1. Ti$_4$F$_9$ (space group #221): r2SCAN+U ΔE$_f$ -3.27 eV/atom
2. Li$_8$LaAl$_4$ (space group #139): PBE ΔE$_f$ -0.15 eV/atom
3. Pd$_2$HgSb$_2$ (space group #59): r2SCAN+rVV10 ΔE$_f$ -0.32 eV/atom
4. RaPd$_2$ (space group #227): r²SCAN ΔE$_f$ -0.51 eV/atom
5. Rb$_3$Mo$_2$Br$_9$ (space group #160): r2SCAN+U+rVV10 ΔE$_f$ -1.40 eV/atom
6. Yb$_3$AgIn$_2$ (space group #164): r²SCAN ΔE$_f$ -0.53 eV/atom
7. Mn$_3$O$_4$ (trimanganese tetraoxide) (space group #65): r2SCAN+U ΔE$_f$ -1.94 eV/atom; vs measured: Mn3O4 (I41/amd): formation enthalpy -1380 kJ/mol (298 K, thermochemical tables)
8. CuCl$_2$ (cupric chloride) (space group #14): r²SCAN ΔE$_f$ -0.67 eV/atom; vs measured: CuCl2 (C2/m): formation enthalpy -220.1 kJ/mol (298 K)